Calculated properties

InGaNAs (R3m) / PBE+D3(BJ) (remark: doubtful) / Fermi velocity averaged over the Fermi surface 3.713 10⁵ m/s
rhombohedral LaBiFe2O6 (R3, No. 146), Cd_{Fe} defect (site 1 of 2), substituted fraction x = 1/6 / RPBE (remark: doubtful: it includes the strain energy of another functional's geometry) / substitutional energy 1.59 eV
monoclinic ordered Mg0.2Cd0.8S0.2Te0.8 (Cm, No. 8), Va_{Te}⁰ defect (site 2 of 4), 30-atom supercell, elemental reference states / PBE+D3(BJ) (remark: doubtful: it includes the strain energy of another functional's geometry) / formation energy E_f 2.78 eV
ZnTe (F-43m), (110) surface, 6.6 Å film / WC / EA 3.55 eV [experimental value: ZnTe (F-43m): electron affinity = 3.53 eV]
orthorhombic Zr2TaNb5N5 (Pmm2, No. 25), Sn_{Nb} defect (site 4 of 5), substituted fraction x = 1/10 / r2SCAN+SOC / electronic density of states near the Fermi level (within about 0.4 eV) 0.536 states/eV per atom
orthorhombic Na2MgCl4 (Pbam, No. 55) / HSE06@PBE / calculated electronic band gap 6.40 eV
tetragonal Ga2AlPAs2 (100) surface (I-4m2, No. 119), d_slab = 5.9 Å / PW91 (remark: doubtful: it includes the strain energy of another functional's geometry) / surface energy γ 0.71 J/m²
KLiNb2Se4 (P-3m1), (11-20) surface, 3.5 Å film / PET-OMat-S (machine-learned potential) / surface energy γ 0.72 J/m²
Fe2CoNi (P4/mmm), (110) surface, 6.8 Å film / PBE / electronic density of states near the Fermi level (within about 0.2 eV) 1.117 states/eV per atom / spin polarisation near the Fermi level -47.94 % / largest on-site spin moment 2.840 μB
monoclinic Ta4CN (P21/m, No. 11) / r2SCAN / volume per atom 13.6 Å3/atom
trigonal TaW2 (10-10) surface (P-3m1, No. 164), d_slab = 15.8 Å / PBE / electronic density of states near the Fermi level (within about 0.2 eV) 0.700 states/eV per atom
cubic ordered AlSb0.25As0.75 (P-43m, No. 215) / revPBE+D3(BJ) (remark: doubtful: it includes the strain energy of another functional's geometry) / energy of mixing ΔE_mix (reference states: AlSb and AlAs, both in space group F-43m) 26.02 meV/atom
SnGeSeTe (Pm), sheet, 1 layer / PBE0@PBE (remark: doubtful) / EA 3.64 eV
monoclinic ordered W0.4Mo0.6S0.6Se1.4 (Cm, No. 8), free-standing 2D crystal, 1 ML / r2SCAN (remark: doubtful: it includes the strain energy of another functional's geometry) / formation energy from the elements -0.77 eV/atom
orthorhombic MgZn2O3 (010) surface (Imm2, No. 44), d_slab = 4.9 Å / PBE / VBM depth below vacuum 5.86 eV
orthorhombic AgInBi (100) surface (Imm2, No. 44), d_slab = 8.0 Å / PBEsol / mean nearest-neighbour distance 2.866 Å / separation of the film's two opposite outermost atomic planes 7.263 Å / shortest nearest-neighbor distance 2.691 Å
AgPt3Au2 (C2) / r2SCAN+rVV10 / electronic density of states near the Fermi level (within about 0.4 eV) 0.706 states/eV per atom
tetragonal HfGeO4 (hafnium germanate) (I41/a, No. 88), Va_{O}⁰ defect, 24-atom supercell, elemental reference states / PBE / formation energy E_f 3.80 eV
orthorhombic W2MoSi6 (001) surface (Immm, No. 71), d_slab = 9.7 Å / r2SCAN / calculated electronic band gap 0.00 eV
vacancy-ordered double perovskite cesium hexabromostannate (111) surface, d_slab = 12.5 Å / PBEsol / VBM depth below vacuum 6.26 eV
C54 TiSi2 (Fddd), (010) surface, 4.1 Å film / LDA (remark: doubtful: it includes the strain energy of another functional's geometry) / surface energy γ 2.38 J/m²
LaLuTa2O8 (C2), neutral Ta interstitial, 24-atom cell / PBE / calculated largest eigenvalue gap in the neighborhood of the Fermi level 2.542 eV / calculated HOMO-LUMO energy gap ΔE_HL 0.136 eV
rhombohedral ordered Cd0.5Zn0.5O (11-20) surface (R3m, No. 160), d_slab = 10.1 Å / PET-OMat-S (machine-learned potential) / surface energy γ 0.61 J/m²
trigonal AuCuSn2 (P-3m1, No. 164) / PET-OMat-S (machine-learned potential) (remark: without LO-TO splitting) / highest phonon wavenumber at q = 0 (without LO–TO splitting) 201 cm⁻¹